Calculated properties

CdPb4STe4 in R-3m, (0001)-plane biaxial strain: +1.6%
functional: DD-r2SCANH
computed E_gap: 1.02 eV

HfTa3CN3 in P3m1
functional: r2SCAN+SOC
computed E_gap: 0.00 eV

delafossite AgAlO2 in R-3m, external pressure of 6 GPa
functional: vdW-DF
computed E_gap: 1.45 eV
lab value: AgAlO2 (3-layer polytype, R-3m) at ambient pressure: band gap 3.2 eV (powder, diffuse reflectance)

KMg4P3 in R-3m
functional: DFT-r2SCAN
computed E_gap: 1.61 eV

coesite (SiO2) in C2/c, +1% biaxial strain in the (010) plane, other dimensions held
functional: DFT-PBEsol
computed E_gap: 5.47 eV
lab value: unstrained SiO2 (phase not stated): band gap 9.0 eV (300 K)

SiHF3 in Cmc21, at 3 GPa
functional: HSE06+D3
computed E_gap: 10.17 eV

CuLaO3 in R-3c, (10-10)-plane biaxial strain: -1%
functional: AM05+U
computed E_gap: 0.00 eV

full-Heusler AlCo2Mn, (001)-plane biaxial strain: +0.8%
functional: WC
computed E_gap: 0.00 eV

Sc2BiSb5S12 in P1
functional: DFT-HSE06
computed E_gap: 2.31 eV

NaScTi2O6 in R3
functional: DFT-HSE06
computed E_gap: 4.89 eV

Al2B2CaO7 in R32, external pressure of 2 GPa
functional: EV93
computed E_gap: 5.41 eV

open-framework Si (Si24) in Cmcm
functional: vdW-DF3-opt2
computed E_gap: 0.47 eV
lab value: band gap 1.3 eV (open-framework Si24, quasidirect)